First-principles data

Within optB86b-vdW, rock-salt PbTe [Fm-3m] is found to have a formation energy of -0.39 eV/atom. Experiment gives PbTe (Fm-3m) a formation enthalpy of -70.7 kJ/mol, or -0.366 eV/atom (298 K). Within PBE+D3, pyrophanite (MnTiO3) [R-3] (remark: D3 may have made this false) is found to have a lattice constant a of 5.141 Å and a lattice constant c of 14.307 Å. Experiment gives it a = 5.155, c = 14.18 Å (pyrophanite, ilmenite type, 298 K, X-ray diffraction). Within PBE, tolbachite (CuCl2) [C2/m] is found to have a lattice constant a of 7.898 Å, a lattice constant b of 3.300 Å, a lattice constant c of 7.907 Å and a cell angle β of 124.54 degrees. As measured, CuCl2 (C2/m) has a = 6.799, b = 3.294, c = 6.772 Å (monoclinic layered, 2.55 K, neutron powder diffraction, on the paper's own axes). cubic GaV4S8 was studied in HSEsol, where its theoretical least direct gap equals 1.24 eV. As measured, it has a band gap of 0.26 eV (cubic lacunar spinel, single crystal, 300 K, infrared reflectivity).